First-principles data

formula & symmetry & system & method & remark & result & experimental value \\
\hline
Y3C2Br & P-3m1 & +0.75% biaxial strain in the (0001) plane & PET-OMat-S (machine-learned potential) & - & lowest optical phonon frequency at Γ (imaginary shown as negative) 57.57 cm^-1 & - \\
Cs2Fe2Cl3I3 & Cm & - & AM05+U & - & largest single-site spin moment (m$_{max}$) 3.687 μB & - \\
Nb6CP5 & P2/m & - & revPBE & - & E$_{form}$ -0.6 eV atom⁻¹ & - \\
2H-WS2 & P63/mmc & -0.75% uniaxial strain along [11-20] & GFN1-xTB (tight binding) & doubtful: it relaxed to a cell whose proportions differ from the given one's by over 8% & CBM effective mass 0.85 mₑ & - \\
NbW & Cmmm & on the lattice of VW & DFT-PBEsol & - & average DOS within approximately ±0.2 eV of the Fermi level 0.471 states/eV per atom; average v$_F$ 9.684 10⁵ m/s & - \\
spinel CdAl$_2$S$_4$ & - & - & DFT-HSE06 & - & calculated minimum direct band gap 3.555 eV & CdAl2S4 (I-4): band gap 3.82 eV (single crystal, 295 K, transmittance and reflectance) \\
AsSbSTe$_2$ & R3m, rhombohedral & at 4 GPa & PBE+D3(BJ) & without LO-TO splitting & highest-frequency Γ mode without LO–TO splitting 221 cm^-1 & - \\
CuAl2 & Fm-3m & on the lattice of AuAl2 & PET-OMAD-S (machine-learned potential) & - & longitudinal sound velocity v$_l$ (polycrystalline) 5.124 km s⁻¹; polycrystalline transverse sound velocity 3.171 km s⁻¹; elastic Debye temperature θ$_D$ 396.9 K & unstrained CuAl2 (I4/mcm): Debye temperature 402 K (single crystal, from elastic constants, pulse-echo-overlap elastic constants at 4.2 K) \\
HfZrO4 & Pc & - & DFT-PBEsol & - & hole effective mass m$_h$* harmonically averaged over directions 1.918 mₑ & - \\
NaCuO$_2$ & Cmcm, orthorhombic & - & PBE+D3 & doubtful: it includes the strain energy of another functional's geometry & E$_{form}$ -1.0 eV atom⁻¹ & - \\
TaNb$_5$As$_2$P$_4$ & Imm2, orthorhombic & - & SevenNet-0 (machine-learned potential) & - & atomic volume 17 Å3/atom & - \\
cubic perovskite CsCdCl$_3$ & - & - & DFT-r2SCAN & - & calculated minimum direct band gap 2.953 eV & CsCdCl3 (P63/mmc): optical gap 4.75 eV (optical absorption) \\
Ni3TlTe3 & P63/m & - & DFT-PBEsol & - & density ρ 8.588 g/cm^3; mean nearest-neighbour distance 2.645 Å; cell parameter a 9.091 Å; c 4.124 Å; mean bond length between the Ni site and its 10 nearest neighbours 2.573 Å & - \\
Sr$_2$CaCl$_6$ & I4/mmm, tetragonal & lattice parameters set to Ba$_2$CaCl$_6$ values & DFT-PBE & - & calculated minimum direct band gap 4.040 eV & - \\
51R-SiC & R3m, rhombohedral & - & revPBE+D3(BJ) & - & calculated minimum direct band gap 3.133 eV & SiC (cubic, F-43m): smallest direct gap 6.0 eV (300 K) \\
PbBe2Ge2 & P4/nmm & +4.5% uniaxial strain along [100] & r2SCAN+SOC & doubtful: the k-mesh, or the interpolation on it, may be too coarse & average DOS within approximately ±0.2 eV of the Fermi level 0.225 states/eV per atom & - \\
ordered Sc$_{0.5}$Ga$_{0.5}$N & P4/mmm, tetragonal & - & DFT-PBEsol & doubtful & average DOS within approximately ±0.2 eV of the Fermi level 0.033 states/eV per atom & - \\
Pb$_3$Ti$_2$SnO$_9$ & Cm, monoclinic & shear strain of +1.5% between the [001] and [010] directions & DFT-r2SCAN & doubtful & hole effective mass m$_h$* harmonically averaged over directions 0.662 mₑ & - \\
SnGeSi$_2$O$_8$ & Pm, monoclinic & under biaxial strain of -1.5% in the (001) plane & r2SCAN+D3(BJ)-ATM & - & hole effective mass m$_h$* harmonically averaged over directions 1.480 mₑ; strain energy 5.480 meV per atom; direction-averaged in-plane stress σ$_{ip}$ (positive for tension) -6.434 GPa & - \\
Ge2Ga2Te5 & P-3m1 & +2.4% biaxial strain in the (0001) plane & BLYP & doubtful: the k-mesh, or the interpolation on it, may be too coarse & average DOS within approximately ±0.2 eV of the Fermi level 0.351 states/eV per atom & - \\
PbZnS$_2$ & P3m1, trigonal & - & DFT-PBE & - & density ρ 5.196 g/cm^3; mean nearest-neighbour distance 2.485 Å; cell parameter a 3.947 Å; c 7.974 Å; mean bond length between the Pb site and its 4 nearest neighbours 2.888 Å & - \\
TiSi$_2$O$_6$ & C222, orthorhombic & under biaxial strain of -1.5% in the (100) plane & optB88-vdW & doubtful: the cell isn't fully relaxed & hole effective mass m$_h$* harmonically averaged over directions 2.002 mₑ; strain energy 3.625 meV per atom; direction-averaged in-plane stress σ$_{ip}$ (positive for tension) -2.226 GPa & - \\
LuPt$_4$P$_2$ & P4$_2$/mnm, tetragonal & - & SevenNet-l3i5 (machine-learned potential) & - & lowest optical phonon frequency at Γ (imaginary shown as negative) -55.49 cm^-1 & - \\
HfV$_2$Sb$_3$ & Cmcm, orthorhombic & - & DFT-PBE & - & atomic volume 20 Å3/atom & - \\